Calculations on ordered NiSe₀.₅S₀.₅ (space group P6̄m2) (ε_[11̄00] = +1%, uniaxial) with vdW-DF-cx yield a calculated band gap of 0.00 eV.

When AuAl (P21/m) is measured, the band gap is 0 eV (monoclinic B31, metallic, no gap). With revPBE+D3(BJ), we obtain for AuAl (space group P2₁/m) (remark: doubtful: it relaxed to a cell whose proportions differ from the given one's by over 8%) a calculated band gap of 0.00 eV.

With PBE0@PBE, we obtain for W₃MoSSe₇ (space group P3m1) ((0001) in-plane biaxial strain of +1%) a calculated band gap of 1.92 eV.

With WC, we obtain for In₄Sb₃I₃ (space group P2/m) (-2.25% biaxial strain parallel to (001), zero out-of-plane strain) a calculated band gap of 0.00 eV.

Calculations on Rb2NaBiCl6 (space group P4/mmm) (+2% biaxial strain in the (001) plane) with DFT (PBE) yield a calculated band gap of 1.58 eV.

With DFT (PBEsol), we obtain for ZrSi4C3Ge2 (space group R3m) (at 9 GPa) a calculated band gap of 0.00 eV.

Experiment gives TiO2 (I41/amd) a band gap of 3.4 eV. With hybrid DFT (HSE06), we obtain for anatase TiO₂ a calculated band gap of 3.60 eV.

With DFT (PBE), we obtain for Ru₂RhNiAl₄ (space group R3̄m) a calculated band gap of 0.00 eV.